DFT results

According to GGA-PBEsol, PtPbF6 (space group R-3m, no. 166) has an atomic volume of 13.5 Å³/atom.

At the HSE level, NbNiSi (space group Pnma) shows an atomic volume of 13.3 Å³/atom.

According to r²SCAN, CdNa2SiSe2S2 (space group C2, no. 5) has an atomic volume of 22.6 Å³/atom.

At the r²SCAN level, Al4Rh5Zr (space group P4/mmm, no. 123) shows an atomic volume of 14.1 Å³/atom.

At the SevenNet-l3i5 (machine-learned potential) level, Lu2Y6O (space group Fm-3m, no. 225) shows an atomic volume of 28.0 Å³/atom.

According to HSE, ordered In0.375Ga0.125Al0.5As (space group Pm, no. 6) has an atomic volume of 24.8 Å³/atom.

At the HSE level, Cd3MgAsSe2I (space group P1, no. 1) shows an atomic volume of 30.7 Å³/atom.

At the GAM level, AlV8 (space group C2/m, no. 12) shows an atomic volume of 13.7 Å³/atom.

At the MACE-MPA-0 (machine-learned potential) level, Ti4C3Bi (space group R-3m, no. 166) shows an atomic volume of 13.1 Å³/atom.

At the PET-OMat-S (machine-learned potential) level, Al4NiCo2Rh (space group R-3m, no. 166) shows an atomic volume of 12.3 Å³/atom.

At the PET-MAD-S 1.6 (machine-learned potential) level, IrYSi3 (space group I4mm, no. 107) shows an atomic volume of 17.0 Å³/atom.

According to PET-OMAD-S (machine-learned potential), RhIrLa2B2N2 (space group P-4m2, no. 115) has an atomic volume of 13.9 Å³/atom.

According to r²SCAN, Bi2SnMg (space group I-42d, no. 122) has an atomic volume of 37.7 Å³/atom.

According to HSE, ordered Sn0.2Ge0.4Si0.4 (space group C2/m, no. 12) has an atomic volume of 23.7 Å³/atom.

According to Stillinger-Weber (force field), Zn2CdSSe2 (space group C222, no. 21) has an atomic volume of 22.2 Å³/atom.

According to r²SCAN, BiRu2Sc (space group Fm-3m, no. 225) has an atomic volume of 16.9 Å³/atom.

According to GGA-PBEsol, Sc2Ga3InN6 (space group R3, no. 146) has an atomic volume of 13.0 Å³/atom.

According to HISS, CsCaHCl2 (space group P4/mmm) has an atomic volume of 27.4 Å³/atom.

According to PET-MAD-S 1.6 (machine-learned potential), SnAlIrCd (space group Cmc21, no. 36) has an atomic volume of 18.8 Å³/atom.

According to SevenNet-l3i5 (machine-learned potential), tetragonal YNbO4 (space group I41/a) has an atomic volume of 12.9 Å³/atom. As measured, YNbO4 (C2/c) has a volume of 12.22 Å³/atom (diffraction).

At the GGA-PBEsol level, Zn2WTi5 (space group I4/mmm, no. 139) shows an atomic volume of 15.5 Å³/atom.

According to HSE, BaBiS2F (space group P4/nmm) has an atomic volume of 24.8 Å³/atom.

At the GGA-PBEsol level, Sc2Te3 (space group R-3c, no. 167) shows an atomic volume of 29.2 Å³/atom. When Sc2Te3 (Fddd) is measured, the volume is 29.41 Å³/atom (298 K, diffraction).

At the r²SCAN level, MgCaBa3 (space group Cmcm, no. 63) shows an atomic volume of 51.7 Å³/atom.